Computed values

* La₄Mg₃Al (space group R-3m): r2SCAN volume 30.3 Å^3/atom
* Y₂Ti₃Sn₄ (space group Pnma): r2SCAN volume 22.6 Å^3/atom
* Ga₂CrVO₆ (space group R3): r2SCAN+U volume 9.9 Å^3/atom
* SnS (space group I4/m): r2SCAN+rVV10 volume 29.2 Å^3/atom; vs measured: SnS (Pnma): volume = 24.54 Å³/atom (diffraction)
* FeNiGe (space group P2₁/m): r2SCAN volume 12.3 Å^3/atom
* LiCa₂InO₄ (space group P2/m): r2SCAN volume 12.3 Å^3/atom
* Y₂CrPt₃Ge₄ (space group P-4m2): r2SCAN volume 18.3 Å^3/atom
* Co3PtN (space group Pm-3m): r2SCAN volume 10.9 Å^3/atom
* Ba2PdIrO6 (space group I4/m): r2SCAN volume 14.2 Å^3/atom
* Hf₃Rh₂Cu (space group P4/mmm): r2SCAN volume 17.0 Å^3/atom
* Na₂LiNp₃Se₆ (space group C2/m): r2SCAN+rVV10 volume 25.9 Å^3/atom
* Y₁₀Os₂Br₁₅ (space group P-1): r2SCAN+rVV10 volume 30.2 Å^3/atom
* PtScF7 (space group P21/c): r2SCAN volume 12.4 Å^3/atom
* Pb₂SiSe₄ (space group P2₁/c): r2SCAN+rVV10 volume 28.4 Å^3/atom; vs measured: volume = 27.97 Å³/atom (diffraction)
* Ag₂ZrS₃ (space group C2/m): r2SCAN volume 21.7 Å^3/atom
* FeBrO2 (space group P2/c): r2SCAN+U volume 13.3 Å^3/atom